Computed values

crystal  space group  system  functional  remark  theoretical energy band gap [eV]  experiment
AgCuIn2Te4  I-42m  -1% biaxial strain in the (001) plane  B3LYP  -  0.95  -
K2HgSiSe4  I-42m, No. 121  -  mBJ  -  2.59  -
BaSrCuAs2  Cmc21, No. 36  -  BEEF-vdW  doubtful: it relaxed to a cell whose proportions differ from the given one's by over 8%  0.00  -
ZrTiTa2Si2  P4mm, No. 99  -  HSE06  -  0.00  -
ZrTi2S2Se4  P3m1, No. 156  -  rVV10  -  0.00  -
CsErS2  R-3m, No. 166  +2.4% equibiaxial strain in (0001)  PBEsol+SOC  -  0.00  -
Ru2CuAl3  Cmmm, No. 65  lattice parameters set to Ru2AuAl3 values  HSE06  -  0.00  -
Hg2Cd3S2Te3  Imm2, No. 44  -  HISS  -  0.96  -
Ga5P2As3  I-4m2  -  LAK  -  1.87  GaAs0.6P0.4 (alloy, F-43m): band gap 1.91 eV (300 K)
CsLiMgS2  C2/m  -  HSE06  -  4.23  -
HfSeH2  R-3m, No. 166  -  LDA  -  0.41  -
W2S  P4/nmm, No. 129  -  GFN1-xTB (tight binding)  doubtful: it relaxed to a cell whose proportions differ from the given one's by over 8%  0.00  -
Sn4SeTe7  Cm  on the lattice of Mo4SeTe7  rVV10  -  0.00  -
YInGe2O7  C2, No. 5  +2% equibiaxial strain in (001)  HSE06  -  4.58  -
NbHfAl  Imma, No. 74  -  HSE06  -  0.00  -
Au7Rh  Fm-3m  -  HSE12s+SOC  -  0.00  -
CdZnSe2  P63mc, No. 186  lattice parameters set to HgZnSe2 values  mBJ  -  2.07  unstrained CdZnSe2 (alloy, F-43m): band gap 2.1 eV (experimental value quoted from Adachi's 2009 compilation)
Ge2STe3  Cm  +1.6% biaxial strain in the (001) plane, other dimensions held  HISS  doubtful: a control may not isolate what it is meant to, or may not be quite as described  1.04  -
In3GaTe2Se2  R3m  -  MVS  -  0.89  -
Zr3PdPt2Zn3In3  Imm2, No. 44  P = 20 GPa  HSE06  -  0.00  -
Mg7ZnO8  R-3m, No. 166  -  AM05  -  3.63  -
HgZnSTe  I212121, No. 24  under uniaxial strain of +0.75% in the [001] direction  DD-r²SCANH  -  1.24  -
RbNaTeI6  P312, No. 149  -  LDA  -  1.92  -
BaCaAs2  P-6m2, No. 187  -  HSE06  -  0.54  -
TaNO  C2/m  +2.4% biaxial strain in the (100) plane  DD-r²SCANH  -  3.27  unstrained TaNO (C2/m): band gap 2.03 eV (powder, optical)
Mg3BN3  P4/mmm  -2% biaxial strain in the (001) plane  TPSSh  -  1.11  -
zinc-blende SiGe  F-43m, No. 216  (110) biaxial strain, ε_∥ = +2%, ε_⊥ = 0  PBEsol  -  0.39  Si0.5Ge0.5 (alloy, amorphous): optical gap 1.43 eV (film, hydrogenated a-Si,Ge:H, about 50 at.% Ge, magnetron sputtered, Tauc plot)
KGeO6I  P312, No. 149  under uniaxial strain of +2.4% in the [1-100] direction  r²SCAN+D3(BJ)  -  3.36  -
Sn2PbSi5  P-42m, No. 111  -  TM  -  0.00  -
B2NP  P-4m2, No. 115  -1.5% equibiaxial strain in (110)  evGW0@r²SCAN  -  2.19  -
AgInTe2  R3m, No. 160  -  PBEsol+SOC  -  0.00  AgInTe2 (I-42d): band gap 1.04 eV
CsSrGaCl6  P312, No. 149  -  r2SCAN  -  4.26  -